Formula	Space group	Functional	Remark	Lattice thermal conductivity along the c axis at 300 K [W/(m K)]	experiment
tetragonal Cd3SSe2	I-4m2	PBEsol	doubtful	6.783	-
berndtite (stannic sulfide)	P-3m1	r2SCAN+D3(BJ)	doubtful: two programs disagree under rev-vdW-DF2	2.287	SnS2 (P-3m1): thermal conductivity 3.45 W/(m K) (nanostructure, 16 nm, in the basal plane, 295 K, microfabricated thermoelectric measurement platform)
trigonal Al5InSb6	P3m1	r2SCAN	doubtful	11.87	-
CuInSe2	P3m1	r2SCAN	doubtful: two programs disagree under PBEsol	2.071	CuInSe2 (I-42d): thermal conductivity 5 W/(m K) (polycrystal, 295 K, less the electrons' part, laser flash)
InGaAl4As6	P3m1	r2SCAN	doubtful	13.06	-
HgCdZn2Te4	P-4m2	r2SCAN	doubtful	1.280	-
rhombohedral Ge9Sn5	R3m	r2SCAN	doubtful; metallic, and in good metals electrons carry most of the heat; the lattice part leaves out scattering by electrons, so may be too high	16.39	-
rhombohedral Al3As7Ga2In2	R3m	r2SCAN	doubtful	10.43	-
rhombohedral BeCd2S4Zn	R3m	r2SCAN	doubtful	2.042	-
tetragonal Ga2MgSb4Si	I-42m	r2SCAN	doubtful: two programs disagree under PBEsol	19.58	-
trigonal Al4Ga2P3Sb3	P3m1	r2SCAN	doubtful	11.09	-
rhombohedral ZnSiO3 (zinc metasilicate)	R32	PBEsol	doubtful	7.771	-